Q: What does r2SCAN meta-GGA give for a slab model of the (100) surface of Hf2Co2In (thickness ≈ 7 Å, indices referred to the ordered cell, Mn substituted for the outermost Co)?
A: The electron work function is 3.93 eV.

Task: estimate the DFT (PBEsol) result for the MoMnFeGa (110) surface in F-43m, cubic (t_film = 8.2 Å).
Answer: magnetization M 0.49 μB per atom

Task: estimate the SevenNet-l3i5 (machine-learned potential) result for a neutral native Au interstitial in K4AgAuP2 in C2/m, monoclinic (relative to the pure elements, supercell of 32 atoms).
Answer: formation enthalpy 0.64 eV

Task: estimate the DFT (PBEsol) result for a slab model of the (100) surface of silver aluminum oxide (ca. 11 Å thick).
Answer: VBM depth below vacuum 5.44 eV

Task: estimate the r2SCAN meta-GGA result for Ti4MoN4 in I4/m, tetragonal.
Answer: a 6.643 Å, c-axis lattice parameter 4.238 Å, density 6.100 g/cm3, ⟨d_NN⟩ 2.076 Å and shortest interatomic distance d_min 2.068 Å

Q: What does r2SCAN meta-GGA give for Zn2CuAg in Imma, orthorhombic?
A: The average nearest-neighbor distance around Cu (CN = 12) is 2.715 Å.

Q: What does HSE06 hybrid DFT give for a neutral In-on-Ti antisite defect in Ti2In2N in R-3m, rhombohedral (35 atoms per supercell)?
A: The DOS within ~0.4 eV of E_F is 0.327 states/eV per atom.

Q: What does SG4 give for Ni5Al3 in Cmmm, orthorhombic?
A: The DOS within ~0.4 eV of E_F is 0.458 states/eV per atom.

Q: What does HSE12s give for the (11-20) surface of BaCaNi4Ge2 in P-6m2 (10.2 Å film) (remark: doubtful: it includes the strain energy of another functional's geometry)?
A: The γ_surf is 1.11 J m⁻².

As measured, SnO2 (P42/mnm) has a volume of 11.92 Å³/atom (diffraction).
Q: What does MACE-MPA-0 (machine-learned potential) give for stannic oxide in I4_1/amd, tetragonal?
A: The cell volume per atom is 30.0 Å^3/atom.

Q: What does rVV10 give for Pt2SSe2Te in Pm, monoclinic?
A: The DOS within ~0.4 eV of E_F is 0.303 states/eV per atom.

Q: What does PBEsol+DMFT give for Au substituting for Co in MnCoPtZn in F-43m (1 in 8)?
A: The largest long-lived d-shell local moment in the paramagnetic state is 3.697 μB and the largest unscreened (instantaneous) d-shell local moment is 3.825 μB.

Task: estimate the rVV10 result for a nanosheet of Ta2WMoO11 in R3m, rhombohedral (1-layer).
Answer: formation energy from the elements -2.52 eV per atom

Task: estimate the HSE06 hybrid DFT result for YNi4InAl2 in C2/m, monoclinic.
Answer: calculated band gap E_g 0.00 eV

Task: estimate the DFT (PBEsol) result for a neutral K interstitial in FrKCl2 in R-3m (28-atom cell).
Answer: calculated largest gap near E_F 4.291 eV and calculated HOMO-LUMO energy gap ΔE_HL 0.000 eV

Task: estimate the r2SCAN+SOC result for a neutral Li-on-Sb antisite defect in NaLi2Sb in Fm-3m, cubic (32 atoms per supercell) (remark: doubtful).
Answer: net spin magnetization integrated over the cell 1.968 μB

Q: What does DFT (PBEsol) give for a neutral vacancy on the In sublattice (site 1 of 2) in In2GaAl3N6 in R3, rhombohedral (relative to the pure elements, supercell of 48 atoms)?
A: The formation enthalpy is 6.02 eV.

Task: estimate the HSE12s result for the (100) surface of Mg3Rh2Zn4 in C2/m (4.2 Å film) (remark: doubtful: it includes the strain energy of another functional's geometry).
Answer: γ_surf 1.43 J m⁻²

Task: estimate the optB88-vdW result for Sb substituting for Se (site 2 of 3) in TaW3S2Se6 in P-6m2 (16.7% Sb).
Answer: DOS within ~0.4 eV of E_F 0.378 states/eV per atom

Q: What does HSE06 hybrid DFT give for a neutral Ga-on-P antisite (site 3 of 3) in Ga6NP3As2 in Pm (24-atom cell)?
A: The calculated HOMO-LUMO energy gap ΔE_HL is 0.000 eV.

Q: What does mBEEF give for a neutral Te vacancy in Ti3Te2 in I4/mmm (45-atom cell, Ti-rich) (remark: doubtful: it includes the strain energy of another functional's geometry)?
A: The formation enthalpy is 0.93 eV.

Task: estimate the HSE06 hybrid DFT result for a neutral vacancy on the Ga sublattice (site 4 of 6) in InGa6As7 in R3m, rhombohedral (42 atoms per supercell) (remark: doubtful: a hybrid seldom loses a moment, so this one has probably kept a false state from its start).
Answer: calculated largest gap near E_F 0.336 eV, calculated HOMO-LUMO energy gap ΔE_HL 0.000 eV, net spin magnetization integrated over the cell 0.003 μB and maximum site-projected spin moment 0.024 μB

Task: estimate the r2SCAN meta-GGA result for the Fr2MgF4 (100) surface in I4/mmm, tetragonal (t_film = 6.3 Å).
Answer: calculated band gap E_g 4.73 eV

Q: What does HSEsol give for the (010) surface of Ba2Si in Pnma (7.9 Å film)?
A: The calculated band gap E_g is 0.23 eV.

Q: What does r2SCAN meta-GGA give for the Hf2ZnC (11-20) surface in R-3m, rhombohedral (t_film = 6.5 Å)?
A: The electron work function is 3.34 eV.

Q: What does N12 give for AuAsO4 in C2/c, monoclinic (remark: doubtful: it relaxed to a cell whose proportions differ from the given one's by over 8%)?
A: The bulk modulus B is 26 GPa.

Q: What does r2SCAN meta-GGA give for the (11-20) surface of MgPb2S2Se in P3m1 (6.1 Å film)?
A: The VBM depth below vacuum is 4.81 eV.

Q: What does HSE12s give for SrB2S4 in R-3, rhombohedral?
A: The calculated largest gap near E_F is 3.857 eV and the calculated HOMO-LUMO energy gap ΔE_HL is 3.857 eV.

Task: estimate the HSE06 hybrid DFT result for a neutral W-on-Pt antisite defect (site 1 of 2) in WMo5Ir4Pt2 in Pmm2, orthorhombic (relative to the pure elements, supercell of 48 atoms) (remark: doubtful: it includes the strain energy of another functional's geometry).
Answer: formation enthalpy 1.67 eV

Task: estimate the r2SCAN+D3(BJ)-ATM result for the double perovskite MgLa2PtO6 (010) surface (t_film = 11.3 Å).
Answer: calculated band gap E_g 0.81 eV

Q: What does N12 give for a neutral vacancy on the Co sublattice (14-fold site) in Fe4Co3Ni in Pmmm, orthorhombic (relative to the pure elements, supercell of 32 atoms) (remark: doubtful: it includes the strain energy of another functional's geometry)?
A: The formation enthalpy is 1.90 eV.

Q: What does PBEsol+DMFT give for Rb3NbSe3Te in R3m, rhombohedral?
A: The largest long-lived d-shell local moment in the paramagnetic state is 0.000 μB and the largest unscreened (instantaneous) d-shell local moment is 1.665 μB.